Simulation summary

cubic NaTaO3; HSE06@PBE; theoretical band gap: 4.06 eV [experiment: NaTaO3 (perovskite, Pnma): band gap 4.0 eV (powder, solid-state synthesis at 850 °C)]
trigonal CdZn3O4 (space group P3m1), +1.5% isotropic strain within the (0001) plane; DFT-PBEsol; theoretical band gap: 0.15 eV [experiment: CdZn3O4 (alloy, P63mc): band gap 2.46 eV (film, near-band-edge luminescence)]
monoclinic LuVMo2 (space group P2/m); WC; theoretical band gap: 0.00 eV
pyrargyrite Ag3SbS3, +1.2% isotropic strain within the (0001) plane; HSE06@PBE; theoretical band gap: 1.07 eV [experiment: unstrained Ag3SbS3 (pyrargite, R3c): optical gap 1.93 eV (single crystal, 300 K, absorption edge)]
trigonal GeSiO4 (space group P3), ordered P3 structure with 50% unlike-atom pairs; HSE06@PBE; theoretical band gap: 5.51 eV
orthorhombic GeSi15 (space group Amm2); PBE0@PBE; theoretical band gap: 1.75 eV
CdS, freestanding sheet; vdW-DF2; theoretical band gap: 0.68 eV
beta-quartz SiO2, +2.4% isotropic strain within the (10-10) plane; HSE06@PBE; theoretical band gap: 7.15 eV [experiment: unstrained SiO2 (quartz, P3121): band gap 9.0 eV (approximate)]
rhombohedral NaAg4Sb2 (space group R-3m); PBE+SOC; theoretical band gap: 0.00 eV
trigonal Ag2Sn3 (space group P-3m1), -3% [11-20] uniaxial strain; LAK; theoretical band gap: 0.00 eV
orthorhombic In2AlSb3 (space group Imm2); DFT-PBE; theoretical band gap: 0.15 eV
thortveitite-type Mg2As2O7; PBE0@PBE; theoretical band gap: 5.69 eV
hexagonal WO3 (space group P6/mmm); HSE06@PBE; theoretical band gap: 2.21 eV [experiment: WO3 (hexagonal, P6/mmm): optical gap 3.17 eV (nanostructure, hydrothermal nanosheet film grown with 20% ethanol, UV-Vis Tauc plot)]
Ti2Ga (space group P63/mmc), -1% uniaxial strain along [11-20]; TPSS; theoretical band gap: 0.00 eV
Ca2CdSnCl8 (space group P4mm), at 4.5 GPa; PBE0@PBE; theoretical band gap: 3.32 eV
NiO2, sheet, -1.5% biaxial strain in its plane; DFT-HSE06 (remark: doubtful: the step to a band edge, which was taken from another method's bands, may not hold here); theoretical band gap: 3.07 eV
hexagonal GaP (space group P6_3mc), 10 GPa; DFT (LDA); theoretical band gap: 1.20 eV [experiment: GaP (P63mc): band gap 2.19 eV (nanostructure, film, 10 K, photoluminescence excitation)]
tetragonal WS3 (space group I4/mcm), 3 GPa; DFT-HSE06; theoretical band gap: 0.00 eV
orthorhombic Co5Pd3Si2Ge2 (space group Pmm2), 1.5 GPa; DFT-PBE; theoretical band gap: 0.00 eV
rhombohedral CdZnSeTe (space group R3m), +2.4% biaxial strain parallel to (10-10), zero out-of-plane strain; AM05+U (remark: doubtful: the gap is so narrow that the bands may be crossed or inverted); theoretical band gap: 0.04 eV
orthorhombic Mn2PtGa (space group Pmmm); LDA (VWN); theoretical band gap: 0.00 eV
monoclinic HfZr3C2N2 (space group Cm), -4.5% isotropic strain within the (001) plane; WC; theoretical band gap: 0.00 eV
2H-WTe2; GW (G₀W₀@LDA); theoretical band gap: 1.12 eV [experiment: WTe2 (1T' monolayer, Pmn21): band gap 0.06 eV (monolayer, film, doped, ARPES)]
orthorhombic FePb2TaO6 (space group Pmma); DFT (LDA) (remark: not the ground state); theoretical band gap: 0.00 eV